{"compound": "HfMoS2TeSe", "space_group": "Imm2", "method": "DFT (PBEsol)", "cell volume per atom [A^3/atom]": 22}
{"compound": "Hg2Zn8S2Te3Se5", "space_group": "C2", "method": "r2SCAN meta-GGA", "cell volume per atom [A^3/atom]": 25}
{"compound": "RbCeSe2", "space_group": "R-3m", "method": "MS1", "cell volume per atom [A^3/atom]": 34, "experimental value": "volume = 32.86 Å³/atom (153 K, diffraction)"}
{"compound": "PdCu4Zn5", "space_group": "P4/mmm", "method": "DFT (PBEsol)", "cell volume per atom [A^3/atom]": 13}
{"compound": "MnCuGa", "space_group": "P-6m2", "method": "PET-OMat-S (machine-learned potential)", "cell volume per atom [A^3/atom]": 14}
{"compound": "Y3Au2Ga", "space_group": "P4/mmm", "method": "PET-MAD-S 1.6 (machine-learned potential)", "cell volume per atom [A^3/atom]": 23}
{"compound": "CsK2NaAu2As2", "space_group": "Pm", "method": "DFT (PBEsol)", "cell volume per atom [A^3/atom]": 29}
{"compound": "Al3GaSe3S2", "space_group": "Cm", "method": "r2SCAN meta-GGA", "cell volume per atom [A^3/atom]": 20}